Formula  Space group  System  Functional  Result  experimental value
GaSc5N6  P-6m2, no. 187  -  PET-OMat-S+D3(BJ) (machine-learned potential)  E_f -1.68 eV per atom  -
magnesium metavanadate  C2/m, no. 12  under 2 GPa  DFT (PBEsol)  cell volume per atom 10.7 Å³ per atom  MgV2O6 (C2/m) at ambient pressure: volume = 11.28 Å³/atom (diffraction)